RhGa2 [P4/mmm] was studied in LDA, where its volume per atom equals 16.3 A^3/atom.

Within r2SCAN, TiAl3-type Pd3In [I4/mmm] (-3% uniaxial strain along [100]) is found to have a density of states within about 0.2 eV of the Fermi energy of 0.420 states/eV per atom, a ⟨vF⟩ of 6.420 10⁵ m/s, an elastic strain energy of 4.361 meV per atom and a uniaxial stress (tension positive) of -2.684 GPa.

Within r2SCANh, In₆Al₃GaP₁₀ [Pm, monoclinic] ((100) in-plane biaxial strain of -4.5%) is found to have a calculated lowest direct bandgap of 1.819 eV.

Within r2SCAN, Zr₂Ti₂Si₃GeTe₄ [Fmm2, orthorhombic] (remark: doubtful) is found to have a density of states within about 0.4 eV of the Fermi energy of 0.214 states/eV per atom.

RhCu3Al4 [P4/mmm] was studied in rMS-RPBEl (remark: doubtful: it includes the strain energy of another functional's geometry), where its formation energy per atom equals -0.46 eV per atom.

Within MACE-MPA-0 (machine-learned potential), Ba₂LuTaO₆ (barium lutetium tantalate) [P4/mmm, tetragonal] is found to have a formation energy per atom of -3.27 eV per atom.

Within HSE06, Li₄CdN₂ [C2/m, monoclinic] ((0001) in-plane biaxial strain of -2.4%) is found to have a calculated lowest direct bandgap of 2.287 eV, a hole effective mass (harmonic mean over directions) of 1.096 mₑ and an optical transition energy (median) of 4.736 eV.

C₄H₁₀F₄GeS₂ [P2₁/c, monoclinic] (6 GPa) was studied in HSE06+D3(BJ), where its electron effective mass equals 1.53 mₑ.

Within SevenNet-l3i5 (machine-learned potential), Al4V3C6 [R-3m] (remark: without LO-TO splitting) is found to have a top zone-centre optical mode of 879 cm-1.

Within r2SCAN+D3(BJ), C₅H₅I₃GaN [P2₁/c, monoclinic] (using the C₅H₅Br₃GaN cell parameters) is found to have a calculated E_gap of 2.96 eV.

Ru4LiGaGe2 [P4/mmm] was studied in SCAN, where its density of states within about 0.2 eV of the Fermi energy equals 0.825 states/eV per atom.

Within PBEsol, CsNaBr₂ [P4/nmm, tetragonal] is found to have a calculated E_gap of 3.92 eV.

Within PBEsol, UWB₄ [Cmmm, orthorhombic] is found to have a magnetization M of 0.09 μB per atom.

Within PBEsol+DMFT, TaCo6Cu [P4/mmm] is found to have a largest lasting magnetic moment of any d shell in the paramagnetic regime of 0.933 Bohr magnetons, a largest instantaneous d-shell magnetic moment of 1.634 Bohr magnetons and a quasiparticle mass enhancement of 2.082.

Within LDA, Co₆LiZnGa₄ [I4/mmm, tetragonal] (+1% equibiaxial strain in (100), other strain components zero) is found to have a density of states within about 0.4 eV of the Fermi energy of 0.989 states/eV per atom.

rhombohedral cadmium metastannate (+1.2% [1-100] uniaxial strain) was studied in PBEsol, where its elastic strain energy equals 0.956 meV per atom and its uniaxial stress (tension positive) equals 1.971 GPa.

Within PBEsol, InAlS3 [Pm-3m] is found to have a volume per atom of 19.7 A^3/atom.

Cu2ZnSnSe2Te2 [C2] was studied in PBEsol, where its density of states within about 0.2 eV of the Fermi energy equals 0.082 states/eV per atom.

Mo₂N (dimolybdenum nitride) [I4₁/amd, tetragonal] (+1.6% [110] uniaxial strain) was studied in MACE-MPA-0 (machine-learned potential), where its volume per atom equals 12.3 A^3/atom. As measured, unstrained Mo2N (I41/amd) has a volume of 11.76 Å³/atom (diffraction).

Ba₂Bi₂O₅ [P2₁/c, monoclinic] was studied in HLE17, where its optical transition energy (median) equals 6.705 eV.

Within LDA, MgNi₂Al [P6₃/mmc, hexagonal] is found to have a density of states within about 0.2 eV of the Fermi energy of 0.562 states/eV per atom, a G_Hill of 59.57 GPa, an aggregate Young's modulus Y (VRH) of 152.6 GPa, a relative energy vs. the P4/mmm polymorph of 107.9 meV per atom, a polycrystalline Poisson's ratio ν (Hill average) of 0.281 and a polycrystalline longitudinal sound velocity of 6.076 km/s.

C₂₆H₁₀N₄ [P-1, triclinic] (6 GPa) was studied in r2SCAN+D3(BJ) (remark: without LO-TO splitting), where its top zone-centre optical mode equals 3259 cm-1.

Within PBEsol, Ti2Ir [Fd-3m] is found to have a theoretical density of 9.942 g cm⁻³, a mean nearest-neighbour (NN) spacing of 2.576 angstrom, an a of 11.54 angstrom and an average distance from the Ir site to its 6 nearest neighbors of 2.576 angstrom.

MnFePtNi₅ [Amm2, orthorhombic] was studied in LDA, where its magnetization M equals 1.17 μB per atom.

Po₃P₂ [R-3m, rhombohedral] was studied in rev-vdW-DF2, where its density of states within about 0.2 eV of the Fermi energy equals 0.160 states/eV per atom.

Within SevenNet-l3i5 (machine-learned potential), Mg₂Zn₂S₃Te [R3m, rhombohedral] is found to have a lowest ω_opt(Γ) (< 0 if imaginary) of 30.73 cm-1.

PdNi₃Au₃In₃ [P3m1, trigonal] was studied in AM05 (remark: doubtful: it includes the strain energy of another functional's geometry), where its formation energy per atom equals -0.04 eV per atom.

Within PBEsol, Mn₃Si (trimanganese silicide) [P6₃/mmc, hexagonal] (remark: not the ground state) is found to have a formation energy per atom of -0.27 eV per atom. As measured, Mn3Si (Fm-3m) has a formation enthalpy of -25.6 kcal/mol (298 K).

C30H15IN9 [P1] was studied in HSE06+D3(BJ), where its volume per atom equals 12.0 A^3/atom. Measurements on C30H15IN9 (P1) find a volume of 12.48 Å³/atom (293 K, diffraction).

Within LAK, V₂SnO₆ [P-31m, trigonal] (FM ordering) (remark: doubtful: it includes the strain energy of another functional's geometry) is found to have a formation energy per atom of -2.43 eV per atom.

Within r2SCAN, CoB (cobalt monoboride) [Pnma, orthorhombic] ((100) in-plane biaxial strain of +0.75%) is found to have a calculated E_gap of 0.00 eV. In experiments on unstrained CoB (Pnma), the band gap is 0 eV (a metal, no gap).

Within PBEsol, In₂B₅P₃As₄ [R3m, rhombohedral] (3 GPa) is found to have a volume per atom of 15.3 A^3/atom.